{"compound": "AgGe", "space_group": "No. 63", "method": "hybrid DFT (HSE06)", "volume [Å³/atom]": 18.4}
{"compound": "palladium", "lab value": "volume = 14.75 Å³/atom (diffraction)", "method": "CHGNet 0.3.0 (machine-learned potential)", "volume [Å³/atom]": 15.4}
{"compound": "Pd2NiAl3", "space_group": "No. 123", "method": "optB88-vdW", "volume [Å³/atom]": 13.7}
{"compound": "Cu2SiS2Te", "space_group": "No. 44", "system": "at 12 GPa", "method": "hybrid DFT (HSE06)", "volume [Å³/atom]": 18.0}
{"compound": "NaNCO", "space_group": "No. 148", "method": "AM05", "volume [Å³/atom]": 19.1}
{"compound": "RuCu4Al3", "space_group": "No. 156", "method": "OFR2", "volume [Å³/atom]": 13.1}
{"compound": "In7P5Sb2", "space_group": "No. 160", "method": "hybrid DFT (HSE06)", "volume [Å³/atom]": 28.2}
{"compound": "ordered In0.4Ga0.4Al0.2Sb", "space_group": "No. 119", "method": "DFT (r2SCAN)", "volume [Å³/atom]": 31.4}
{"compound": "InAl2As3", "space_group": "No. 44", "system": "(001) plane strained biaxially by -2.4%", "method": "PET-MAD-S 1.6 (machine-learned potential)", "volume [Å³/atom]": 24.0}
{"compound": "CaCuO2", "space_group": "P4/mmm", "system": "-0.8% biaxial strain in the (110) plane", "method": "PET-OMat-S (machine-learned potential)", "volume [Å³/atom]": 11.9}
{"compound": "sulfur(IV) oxide", "space_group": "No. 19", "system": "at 4 GPa", "lab value": "SO2 (Aea2) at ambient pressure: volume = 18.45 Å³/atom (143 K, diffraction)", "method": "vdW-DF-C09", "volume [Å³/atom]": 12.9}
{"compound": "Cd3Sn3BiAs2Sb3", "space_group": "No. 8", "method": "HISS", "volume [Å³/atom]": 32.6}
{"compound": "monoclinic gallia", "system": "at 10 GPa", "lab value": "Ga2O3 (C2/m) at ambient pressure: volume = 10.44 Å³/atom (273 K, diffraction)", "method": "PET-OMat-S (machine-learned potential)", "volume [Å³/atom]": 10.4}
{"compound": "tungsten monosulfide", "space_group": "No. 187", "method": "DFT (r2SCAN)", "volume [Å³/atom]": 14.4}
{"compound": "Hf2MoIn", "space_group": "P4/mmm", "method": "PET-OMat-S (machine-learned potential)", "volume [Å³/atom]": 20.3}
{"compound": "ordered AlP0.5As0.5", "space_group": "No. 160", "system": "(0001) plane strained biaxially by +1.5%", "method": "DFT (r2SCAN)", "volume [Å³/atom]": 22.1}
{"compound": "SrNi4O8", "space_group": "No. 166", "method": "MACE-MPA-0 (machine-learned potential)", "volume [Å³/atom]": 12.8}
{"compound": "Pd7Cd", "space_group": "No. 225", "system": "+1.2% uniaxial strain parallel to [110]", "method": "HISS", "volume [Å³/atom]": 15.4}
{"compound": "ordered Mg0.5Cd0.5Te", "space_group": "No. 115", "system": "(001) plane strained biaxially by +1.2%", "method": "PBEsol+D3", "volume [Å³/atom]": 33.3}
{"compound": "TiWNbC3", "space_group": "P3m1", "method": "r2SCAN+rVV10", "volume [Å³/atom]": 10.5}
{"compound": "ordered Sr0.75Ca0.25O", "space_group": "No. 215", "method": "MACE-MPA-0 (machine-learned potential)", "volume [Å³/atom]": 21.6}
{"compound": "ordered Ga0.4Al0.6P", "space_group": "No. 5", "method": "DFT (PBEsol)", "volume [Å³/atom]": 20.3}
{"compound": "L10 NiFe", "space_group": "No. 123", "system": "(110) plane strained biaxially by +0.5%", "lab value": "unstrained NiFe (P4/mmm): volume = 11.49 Å³/atom (diffraction)", "method": "EAM (force field)", "volume [Å³/atom]": 10.4}
{"compound": "Pd3Si2", "space_group": "No. 166", "method": "DFT (r2SCAN)", "volume [Å³/atom]": 14.3}